Crystal	Symmetry	Case	Theory	Remark	Result	lab value
defect chalcopyrite Ga2CdS4	I-4	+3% [100] uniaxial strain, lateral dimensions fixed	GGA-PBE	-	calculated band gap 2.25 eV	unstrained Ga2CdS4 (I-4): band gap = 3.44 eV (298 K, direct; nature of gap disputed, absorption)
Pb2HfTiO6	I4/m	-0.8% biaxial strain in the (001) plane	GGA-PBEsol	-	volume 12.7 Å³ per atom	-
monoclinic Sc2GaInN4	Pm	-	GGA-PBEsol	-	volume 13.7 Å³ per atom	-
Sb2Se2Te	-	sheet	GGA-PBEsol	-	ionization potential 5.43 eV	-
WMoGeSi3	Cm	-	GGA-PBE	-	formation energy -0.29 eV per atom	-
Fe2GaO4	Imma	-0.5% biaxial strain in the (100) plane	GGA-PBEsol	-	lattice constant a 5.756 Å; lattice constant b 5.937 Å; lattice constant c 8.382 Å; density 5.691 g/cm³; mean distance to the nearest neighbour 1.933 Å; shortest distance from O to its first shell of neighbours 1.876 Å	-
orthorhombic NbTa2CN2	Ima2	-	PET-OMat-S (machine-learned potential)	-	formation energy -0.89 eV per atom	-
trigonal NiCo4Rh	P3m1	-	PET-OMat-S (machine-learned potential)	-	volume 11.6 Å³ per atom	-
tetragonal TaLuO4	P-4m2	-	GGA-PBE	-	lowest optical phonon at the zone centre (negative if imaginary) -159.1 cm⁻¹; mean electronic relative permittivity 5.720; long-wavelength refractive index (mean over directions) 2.392; birefringence (extraordinary less ordinary index) -0.295	TaLuO4 (M'-type fergusonite, P2/a, P2/c): electronic permittivity = 4.18 (ceramic, 300 K, infrared reflectivity fit)
rhombohedral Ga2InScO6	R3	(0001) biaxial strain, ε = +1.5%	MACE-MPA-0 (machine-learned potential)	-	volume 11.4 Å³ per atom	-
tetragonal YGaIn2N4	I-4	-	SevenNet-l3i5 (machine-learned potential)	-	formation energy -0.41 eV per atom	-
hexagonal Zr3C2	P63/mmc	in the Ti3C2 lattice	r²SCAN	-	mean distance to the nearest neighbour 2.151 Å; mean distance from the Zr site to its first shell of neighbours 2.180 Å	-
TaWSe4	Pmmn	+2% uniaxial strain along [001]	PBE+D3(BJ)	doubtful	density of states within about 0.4 eV of the Fermi level 0.456 states/eV per atom	-
tetragonal CoTi4Si	P4/mcc	-	GGA-PBE	-	volume 15.3 Å³ per atom	-
orthorhombic Sn3CaBa2O9	Cmmm	-	HSE	-	calculated smallest direct gap 3.092 eV	-
trigonal ordered PbSe0.5Te0.5	P3m1	-	LAK	-	volume 43.0 Å³ per atom	-